Simulation summary

When defect chalcopyrite Al₂CdS₄ is calculated with GGA-PBEsol, the Hill-averaged shear modulus GH is 22.26 GPa, the modulus of elasticity (Hill average) is 56.52 GPa, the C11 is 59.81 GPa, the C12 is 27.20 GPa, the C13 is 34.40 GPa and the C33 is 56.68 GPa. When CsI₂Na in #123 is calculated with GGA-PBEsol, the Hill-averaged shear modulus GH is 5.30 GPa, the modulus of elasticity (Hill average) is 13.86 GPa, the highest zone-center phonon frequency of the computed cell is 99.68 cm-1, the isotropic Poisson ratio (VRH) is 0.308, the longitudinal sound speed in the polycrystalline material is 2.300 km s⁻¹ and the transverse sound velocity vt of the polycrystalline aggregate is 1.211 km s⁻¹. We ran PET-OMat-S (machine-learned potential) on Al₂IrRh in #123 ((1,1) superlattice) and found that its Hill-averaged shear modulus GH is 100.0 GPa, its modulus of elasticity (Hill average) is 258.6 GPa, its isotropic Poisson ratio (VRH) is 0.293, its longitudinal sound speed in the polycrystalline material is 5.658 km s⁻¹, its transverse sound velocity vt of the polycrystalline aggregate is 3.063 km s⁻¹ and its elastic Debye temperature θD is 426.4 K. When L10 GaTi is calculated with PET-OMAD-S (machine-learned potential), the Hill-averaged shear modulus GH is 61.32 GPa, the modulus of elasticity (Hill average) is 156.0 GPa, the C11 is 175.6 GPa, the C12 is 71.56 GPa, the C13 is 87.46 GPa and the C33 is 185.0 GPa. When BeCu₃Zn₂ in #164 is calculated with PET-OMAD-S (machine-learned potential), the Hill-averaged shear modulus GH is 34.63 GPa, the modulus of elasticity (Hill average) is 95.45 GPa, the highest zone-center phonon frequency of the computed cell is 329.7 cm-1, the energy of mixing ΔE_mix (reference states: BeCu and ZnCu, both in space group Pm3̄m) is 49.58 meV/atom, the isotropic Poisson ratio (VRH) is 0.378 and the longitudinal sound speed in the polycrystalline material is 4.712 km s⁻¹. When hexagonal MoP is calculated with PET-OMAD-S (machine-learned potential), the Hill-averaged shear modulus GH is 111.8 GPa, the modulus of elasticity (Hill average) is 286.5 GPa, the C11 is 301.5 GPa, the C12 is 126.4 GPa, the C13 is 185.7 GPa and the C33 is 427.4 GPa. We ran GGA-PBEsol on CO₂ phase V and found that its Hill-averaged shear modulus GH is 125.1 GPa, its modulus of elasticity (Hill average) is 292.2 GPa, its C11 is 308.2 GPa, its C12 is -20.71 GPa and its C13 is 121.8 GPa. In the lab, CO2 (solid, Pa-3) shows a Young's modulus of 13.12 GPa (80 K). When hexagonal B₂Nb is calculated with PET-OMAD-S (machine-learned potential), the Hill-averaged shear modulus GH is 184.1 GPa, the modulus of elasticity (Hill average) is 444.4 GPa, the C11 is 523.2 GPa, the C12 is 99.28 GPa, the C13 is 175.4 GPa and the C33 is 344.3 GPa. In the lab, B2Nb (P6/mmm) shows a Young's modulus of 630 GPa. When BrKO₃ in #160 is calculated with GGA-PBEsol, the Hill-averaged shear modulus GH is 14.60 GPa, the modulus of elasticity (Hill average) is 35.66 GPa, the C11 is 48.69 GPa, the C12 is 14.63 GPa and the C13 is 13.37 GPa. When AlCuNiTa in #99 is calculated with SevenNet-0 (machine-learned potential) (remark: doubtful: it relaxed to a cell whose proportions differ from the given one's by over 8%), the Hill-averaged shear modulus GH is 41.66 GPa, the modulus of elasticity (Hill average) is 113.5 GPa, the C11 is 162.4 GPa, the C12 is 131.6 GPa, the C13 is 118.8 GPa and the C33 is 176.7 GPa. We ran GGA-PBE on 3C-CSi in #216 (at 2 GPa) and found that its Hill-averaged shear modulus GH is 188.9 GPa, its modulus of elasticity (Hill average) is 440.7 GPa, its C11 is 391.6 GPa, its C12 is 134.6 GPa and its C44 is 244.5 GPa. In the lab, CSi (F-43m) at ambient pressure shows a Young's modulus of 450 GPa (polycrystal, CVD, average of commercial grades). In the lab, CSi (cubic, F-43m) at ambient pressure shows a C11 of 390 GPa and a C12 of 142 GPa. In the lab, CSi (β, F-43m) at ambient pressure shows a shear modulus of 168 GPa (single crystal, unrelaxed, resolved on {111}<110> slip system, from measured elastic constants) and a C44 of 256 GPa (single crystal, 298 K). We ran GGA-PBE on ScInN2 in P4/mmm and found that its Hill-averaged shear modulus GH is 111.6 GPa, its modulus of elasticity (Hill average) is 276.9 GPa, its highest zone-center phonon frequency of the computed cell is 493.1 cm-1, its isotropic Poisson ratio (VRH) is 0.240, its longitudinal sound speed in the polycrystalline material is 7.173 km s⁻¹ and its transverse sound velocity vt of the polycrystalline aggregate is 4.193 km s⁻¹. When Al₃InSb₄ in #160 is calculated with PET-OMAD-S (machine-learned potential), the Hill-averaged shear modulus GH is 26.28 GPa, the modulus of elasticity (Hill average) is 66.83 GPa, the C11 is 89.63 GPa, the C12 is 30.89 GPa, the C13 is 25.56 GPa and the C33 is 95.12 GPa. We ran PET-OMAD-S (machine-learned potential) on AlB2-type TiB2 in P6/mmm and found that its Hill-averaged shear modulus GH is 248.4 GPa, its modulus of elasticity (Hill average) is 555.1 GPa, its C11 is 635.3 GPa, its C12 is 61.73 GPa, its C13 is 90.29 GPa and its C33 is 443.8 GPa. In experiments on it, the shear modulus is 259 GPa (ceramic, extrapolated to zero porosity), the Young's modulus is 550 GPa (C32), the C11 is 690 GPa (hexagonal, single crystal, 298 K), the C12 is 48.98 GPa (single crystal, 300 K), the C13 is 93 GPa (single crystal, dynamic resonance) and the C33 is 458.1 GPa (single crystal, 300 K). When AgAl₃ in #221 is calculated with PET-OMAD-S (machine-learned potential), the Hill-averaged shear modulus GH is 33.17 GPa, the modulus of elasticity (Hill average) is 88.73 GPa, the C11 is 127.9 GPa, the C12 is 72.49 GPa, the C44 is 37.40 GPa and the isotropic Poisson ratio (VRH) is 0.337. We ran GGA-PBEsol on wurtzite GaN in P63mc and found that its Hill-averaged shear modulus GH is 106.9 GPa, its modulus of elasticity (Hill average) is 269.9 GPa, its C11 is 345.0 GPa, its C12 is 129.6 GPa and its C13 is 93.99 GPa. In experiments on it, the shear modulus is 118 GPa, the Young's modulus is 295 GPa (nanoindentation), the C11 is 390 GPa (298 K), the C12 is 145 GPa (wurtzite, single crystal, bulk) and the C13 is 106 GPa (wurtzite). We ran PET-MAD-S 1.6 (machine-learned potential) on AuCu₃Sc₄ in #229 and found that its Hill-averaged shear modulus GH is 40.95 GPa, its modulus of elasticity (Hill average) is 106.0 GPa, its highest zone-center phonon frequency of the computed cell is 242.7 cm-1, its isotropic Poisson ratio (VRH) is 0.295, its longitudinal sound speed in the polycrystalline material is 4.609 km s⁻¹ and its transverse sound velocity vt of the polycrystalline aggregate is 2.486 km s⁻¹. We ran GGA-PBEsol on CdZnSSe in P3m1 (on the lattice of HgZnSSe) and found that its Hill-averaged shear modulus GH is 21.26 GPa, its modulus of elasticity (Hill average) is 56.70 GPa, its C11 is 81.80 GPa, its C12 is 42.26 GPa and its C13 is 38.27 GPa. When rock-salt BaSe is calculated with GGA-PBEsol, the Hill-averaged shear modulus GH is 23.15 GPa, the modulus of elasticity (Hill average) is 58.29 GPa, the C11 is 94.54 GPa, the C12 is 13.14 GPa and the C44 is 15.57 GPa. We ran PET-MAD-S 1.6 (machine-learned potential) on C₄HfTi₃ in #123 and found that its Hill-averaged shear modulus GH is 174.4 GPa, its modulus of elasticity (Hill average) is 417.3 GPa, its C11 is 461.6 GPa, its C12 is 129.0 GPa, its C13 is 98.07 GPa and its C33 is 489.6 GPa. When TaNbC2 in P-6m2 is calculated with PET-OMat-S (machine-learned potential), the Hill-averaged shear modulus GH is 57.10 GPa, the modulus of elasticity (Hill average) is 158.1 GPa, the C11 is 281.9 GPa, the C12 is 261.9 GPa, the C13 is 107.5 GPa and the C33 is 545.7 GPa. When Sc2AlN3 in P-3m1 is calculated with GGA-PBEsol, the Hill-averaged shear modulus GH is 160.3 GPa, the modulus of elasticity (Hill average) is 388.9 GPa, the C11 is 455.0 GPa, the C12 is 123.3 GPa and the C13 is 97.42 GPa. We ran PET-OMAD-S (machine-learned potential) on Ir₃Rh in #221 and found that its Hill-averaged shear modulus GH is 238.3 GPa, its modulus of elasticity (Hill average) is 587.7 GPa, its highest zone-center phonon frequency of the computed cell is 212.9 cm-1, its ΔH_mix from the Fm3̄m end members Ir and Rh is -8.277 meV/atom, its isotropic Poisson ratio (VRH) is 0.233 and its longitudinal sound speed in the polycrystalline material is 5.810 km s⁻¹. When AsIn (at 1.5 GPa) is calculated with GGA-PBEsol, the Hill-averaged shear modulus GH is 26.48 GPa, the modulus of elasticity (Hill average) is 69.69 GPa, the C11 is 85.57 GPa, the C12 is 51.95 GPa, the C44 is 35.90 GPa and the isotropic Poisson ratio (VRH) is 0.316. Experiment gives AsIn (F-43m) at ambient pressure a shear modulus of 29.5 GPa (isotropic average of measured elastic constants), a Young's modulus of 76 GPa (polycrystal) and a Poisson's ratio of 0.28 (polycrystal). Experiment gives AsIn (cubic ZnS structure, F-43m) at ambient pressure a C44 of 39.6 GPa. Experiment gives AsIn (zinc blende, F-43m) at ambient pressure a C12 of 45.26 GPa (300 K). Experiment gives AsIn (zincblende, F-43m) a C11 of 83.29 GPa (298 K, n-type, ultrasound).